DFT results

Zn2Ni3Cr in No. 123 / r²SCAN+rVV10 / formation energy -0.08 eV per atom
LiKMoO4 in I-4, on the lattice of LiAgMoO4 / HSE06+BSE / binding energy of the lowest direct exciton 3.156 eV / energy of the lowest bright exciton 3.216 eV / refractive index at 589 nm with excitons 1.739
HgCu2SiS4 in No. 7 / PBEsol (remark: without LO-TO splitting) / highest zone-center phonon 504 cm⁻¹
ScKS2 in No. 164 / BEEF-vdW / volume 23.9 Å³ per atom; vs expt.: ScKS2 (R-3m): volume 22.76 Å³/atom (292 K, diffraction)
Ni2BaP2 in No. 139, under 3 GPa / PBEsol (remark: without LO-TO splitting) / highest zone-center phonon 353 cm⁻¹
Mg2BaO3 in No. 71, +1.6% (100) biaxial strain, out-of-plane dimension fixed / SG4 / energy relative to the unstrained cell 4.826 meV/atom / mean in-plane stress, positive in tension 3.899 GPa
ZrKO3 in No. 12 / HSEsol+SOC / calculated band gap 4.88 eV
Hg3ZnTe4 in No. 38 / r²SCAN / volume 33.7 Å³ per atom
CuAuPd in No. 107 / LAK (remark: doubtful: it relaxed to a cell whose proportions differ from the given one's by over 8%) / density of states within about 0.2 eV of the Fermi level 0.269 states/eV per atom / mean Fermi velocity 9.242 10⁵ m/s
chalcopyrite CuGaS2 in I-42d, -0.75% biaxial strain in the (001) plane / r²SCAN / calculated smallest direct gap 1.286 eV; vs expt.: unstrained CuGaS2 (chalcopyrite, I-42d): band gap 2.38 eV (298 K)
AgCuAu6Sc4 in No. 107 / PBEsol / density of states within about 0.4 eV of the Fermi level 0.350 states/eV per atom
Fr5HCl4 in I4/m / PBEsol / lowest optical phonon at the zone centre (negative if imaginary) 17.56 cm⁻¹ / mean electronic relative permittivity 2.768 / long-wavelength refractive index (mean over directions) 1.664 / birefringence (extraordinary less ordinary index) 0.001
Zn4Be4S7Se in No. 156 / PBEsol / elastic Debye temperature 445.6 K
HfSiGe2O8 in No. 65 / r²SCAN+SOC / hole mass (harmonic mean over directions) 1.770 m_e
TiOs2Sn in Fm-3m / HSEsol (remark: without LO-TO splitting) / highest zone-center phonon 245 cm⁻¹
MoZr3 in No. 71 / r²SCAN / density 7.279 g/cm³ / mean distance to the nearest neighbour 2.821 Å / lattice constant a 3.421 Å / lattice constant b 4.955 Å / lattice constant c 9.948 Å / mean distance from the Zr site to its 14 nearest neighbours 3.235 Å
ZnIn2Se4 (zinc indium selenide) in No. 111 / r²SCAN / hole mass (harmonic mean over directions) 0.342 m_e
K3H2F in No. 71, under 3 GPa / SG4 / lowest optical phonon at the zone centre (negative if imaginary) 106.6 cm⁻¹ / mean electronic relative permittivity 2.587 / long-wavelength refractive index (mean over directions) 1.608
AlGaLa in No. 38 / HSE06 / calculated band gap 0.00 eV
zinc-blende boron nitride / r²SCAN+D3(BJ) / calculated band gap 5.01 eV; vs expt.: band gap 6.4 eV (zincblende, 300 K, indirect)
YSbSe in I4/mmm / r²SCAN / bulk modulus 74 GPa
Mg2ScSn in P4/mmm / LDA / density of states within about 0.2 eV of the Fermi level 0.388 states/eV per atom / mean Fermi velocity 6.236 10⁵ m/s
ReNb2ZrS8 in No. 156, +1.6% (0001) biaxial strain / v2-sregTM (remark: doubtful: the cells may be in different spin or electronic states, so their differences needn't come from the stated change) / magnetic moment 0.01 μB per atom
AgYS2 in No. 156 / PET-MAD-S 1.6+D3(BJ) (machine-learned potential) / shear modulus (Hill average) 17.04 GPa / Young's modulus (Hill average) 47.06 GPa / elastic constant C11 111.3 GPa / elastic constant C12 44.61 GPa / elastic constant C13 45.64 GPa / elastic constant C33 99.32 GPa
PtS in P42/mmc, +0.75% shear strain between [110] and [001] / PET-MAD-S 1.6 (machine-learned potential) (remark: without LO-TO splitting) / highest zone-center phonon 477 cm⁻¹
YRhPb in P4/nmm / PET-OMat-S (machine-learned potential) / highest zone-centre vibration of the computed cell 162.3 cm⁻¹
Zr2NS in No. 194, lattice parameters set to Zr2CS values / r²SCAN / mean distance to the nearest neighbour 2.408 Å / mean distance from the N site to its 6 nearest neighbours 2.303 Å
monoclinic H2CdO2 / r²SCAN+D3(BJ)-ATM / mean electronic relative permittivity 3.235 / long-wavelength refractive index (mean over directions) 1.798; vs expt.: H2CdO2 (P-3m1): refractive index 1.802 (at 589 nm, in the basal plane)
VSSe in No. 156, lattice parameters set to HfSSe values / r²SCAN+D3(BJ) / density of states within about 0.4 eV of the Fermi level 0.494 states/eV per atom / spin polarisation near the Fermi level 53.93 % / largest spin moment on one atom 1.436 μB
GaMn3Hf2 in No. 166 / HISS / elastic constant C33 240.6 GPa / elastic constant C44 90.84 GPa / Poisson's ratio (Hill average) 0.288 / longitudinal speed of sound in a polycrystal 4.885 km/s / transverse speed of sound in a polycrystal 2.665 km/s / elastic Debye temperature 362.0 K
t-lanthanum orthovanadate / r²SCAN0 / calculated band gap 5.58 eV; vs expt.: LaVO4 (monoclinic monazite, P21/c): band gap 3.4 eV (powder, 300 K, diffuse reflectance)
Ti3HfSi2C6 in No. 156, +1.5% (0001) biaxial strain, out-of-plane dimension fixed / r²SCAN (remark: doubtful) / static dielectric constant 21.1